formula & space group & method & remark & mean atomic volume [Å3/atom] & observed \\
\hline
MgZnSn2O6 & Pmc21 & SevenNet-0 (machine-learned potential) & - & 11 & - \\
InGa2As3 & Imm2 & SevenNet-0 (machine-learned potential) & - & 26 & - \\
tantalum(V) oxide & Cmmm & PBEsol & - & 14 & Ta2O5 (Pmmm): volume = 12.73 Å³/atom (diffraction) \\
AlInGa2Sb2As2 & Pm & revPBE+D3(BJ) & - & 27 & - \\
Pd3PtGe2Si2 & Pm & PBEsol & - & 15 & - \\
CoAu3 & Pm-3m & PBE & not the ground state & 17 & - \\
GeSiO4 & C2 & LDA & - & 14 & - \\
SnTi3O8 & P3m1 & PBE & - & 26 & - \\